First-principles data

When the (100) surface of ZrCoSi3 (space group Cmmm) (3.8 Å film) is calculated with PBEsol+SOC (remark: doubtful), the work function Φ is 4.56 eV.

When Br_O in zircon-type lutetium vanadate (space group I41/amd) (1 in 24) is calculated with RS-DDH, the calculated largest spacing between adjacent energy levels near the Fermi level is 3.447 eV, the calculated occupied-unoccupied gap is 3.447 eV, the cell spin magnetic moment is 1 Bohr magnetons and the largest local magnetic moment (spin contribution) is 0.751 Bohr magnetons. As measured, LuVO4 (I41/amd) has an optical gap of 3.76 eV (at an unstated temperature, by optical absorption, on a single crystal).

We ran LDA on Cu3AsSe4 (space group P-43m) and found that its average DOS within approximately ±0.4 eV of the Fermi level is 0.455 states/eV per atom.

We ran OFR2 on Hf2FeCo3Ni3 (space group P1) and found that its average DOS within approximately ±0.4 eV of the Fermi level is 1.046 states/eV per atom, its near-EF spin polarization is -42.00 % and its largest local magnetic moment (spin contribution) is 2.280 Bohr magnetons.

When Sr3Au2Sn (space group P4/mmm) is calculated with r2SCAN, the atomic volume is 29.3 Å^3/atom.

When the HfVAu4(101) surface (space group P4/mmm) (9.6 Å film) is calculated with PBEsol+DMFT, the max. long-lived d moment (PM state) is 3.162 Bohr magnetons and the largest instantaneous d-electron local moment is 3.374 Bohr magnetons.

We ran HSE06 on the BaIrP(110) surface (space group Cmce) (9.1 Å film) (remark: doubtful) and found that its average DOS within approximately ±0.2 eV of the Fermi level is 0.281 states/eV per atom.

We ran MACE-MPA-0 (machine-learned potential) on TaPt (space group P4/mmm) and found that its formation energy is -0.65 eV atom⁻¹.

When neutral Mg_Ga (site 1 of 2) in MgGa2HfO6 (space group R3) (40-atom cell) is calculated with DD-PBE0, the calculated occupied-unoccupied gap is 0.000 eV, the cell spin magnetic moment is 1 Bohr magnetons and the largest local magnetic moment (spin contribution) is 0.130 Bohr magnetons.

When Zn_Cu in LiCuIn2S4 (space group I-4) (1 in 4) is calculated with SCAN+rVV10, the calculated largest spacing between adjacent energy levels near the Fermi level is 0.936 eV and the calculated occupied-unoccupied gap is 0.000 eV.

We ran PBEsol on the VRuCoGa(110) surface (space group P4mm) (8.4 Å film) and found that its total magnetic moment per atom is 0.00 μB per atom.

We ran HSE06 on the CaPtGe(001) surface (space group P21/c) (13.9 Å film) (remark: doubtful: it includes the strain energy of another functional's geometry) and found that its surface energy per unit area is 1.36 J/m^2.

We ran r2SCAN+D3(BJ)-ATM on the (001) surface of FrSnTe3 (space group P-1) (7.1 Å film) and found that its surface energy per unit area is 0.27 J/m^2.

When Ca2Pd3Au (space group R-3m) is calculated with LAK, the average DOS within approximately ±0.4 eV of the Fermi level is 0.397 states/eV per atom.

When VRh (space group P2/m) is calculated with mBEEF (remark: doubtful: it includes the strain energy of another functional's geometry), the formation energy is -0.49 eV atom⁻¹.

When RuO2 (ruthenia) (space group P42/mnm) is calculated with rev-vdW-DF2, the average DOS within approximately ±0.4 eV of the Fermi level is 0.681 states/eV per atom.

When the (010) surface of VWMo2Si8 (space group Cmm2) (11.7 Å film) is calculated with MGGAC, the work function Φ is 4.73 eV.

We ran HSE06 on Na substituting for Zr in HfZrAsP (space group P63mc) (1 in 8) and found that its average DOS within approximately ±0.4 eV of the Fermi level is 0.279 states/eV per atom.

When HfNb2Zr3GeSi2 (space group Amm2) is calculated with r2SCAN, the atomic volume is 18.7 Å^3/atom.

We ran PET-OMat-S (machine-learned potential) on Zr2InAl (space group I4/mmm) and found that its K0 is 96 GPa.

We ran HSE06 on Zn_Ge in Ti5Ge2Bi (space group Fmmm) (1 in 8) and found that its substitution energy is 1.90 eV.

We ran r2SCAN on the Ta4PtNi(101) surface (space group P4/mcc) (7.8 Å film) and found that its surface energy per unit area is 2.76 J/m^2.

When a (010) slab of Sc5HfZn6 (about 14 Å thick ({110} on the underlying cubic axes), with Zr for the outermost Sc) is calculated with PBEsol, the average DOS within approximately ±0.2 eV of the Fermi level is 1.003 states/eV per atom.

When Si_C in Zr2NbCN2 (space group P-3m1) (25% Si) is calculated with r2SCAN, the average DOS within approximately ±0.4 eV of the Fermi level is 0.327 states/eV per atom.

We ran PBEsol on the Ge3SSeTe(010) surface (space group Cm) (7.9 Å film) and found that its CBM depth below vacuum is 4.12 eV.

When P_N (site 1 of 3) in a sheet of CuB2C8N8 (copper(II) tetracyanidoborate) (1 in 8) is calculated with optPBE-vdW (remark: doubtful), the CBM depth below vacuum is 6.17 eV.

We ran RS-DDH on Y substituting for Sc (site 3 of 3) in Sc5AlN6 (space group P-3m1) (1 in 20) and found that its calculated largest spacing between adjacent energy levels near the Fermi level is 0.904 eV and its calculated occupied-unoccupied gap is 0.904 eV.

We ran HSE06 on Ni_Ga (site 1 of 2) in Mg3Ga2Si3N8 (space group P-4) (1 in 4) and found that its calculated largest spacing between adjacent energy levels near the Fermi level is 2.502 eV, its calculated occupied-unoccupied gap is 2.502 eV, its cell spin magnetic moment is 3 Bohr magnetons and its largest local magnetic moment (spin contribution) is 1.864 Bohr magnetons.

We ran HSE06 on Cl substituting for F in ScF3 (space group Pm-3m) (1 in 24) and found that its calculated largest spacing between adjacent energy levels near the Fermi level is 6.766 eV and its calculated occupied-unoccupied gap is 6.766 eV.

We ran optB86b-vdW on Mg substituting for Ti in ilmenite-type ZnTiO3 (space group R-3) (1 in 8) and found that its cell spin magnetic moment is 1.995 Bohr magnetons and its largest local magnetic moment (spin contribution) is 0.170 Bohr magnetons.

We ran SG4 on the YAuO(100) surface (space group P4/nmm) (3.8 Å film) and found that its IP is 5.58 eV.

When KAuCl2 (space group C2/m) is calculated with GAM, the formation energy is -1.16 eV atom⁻¹.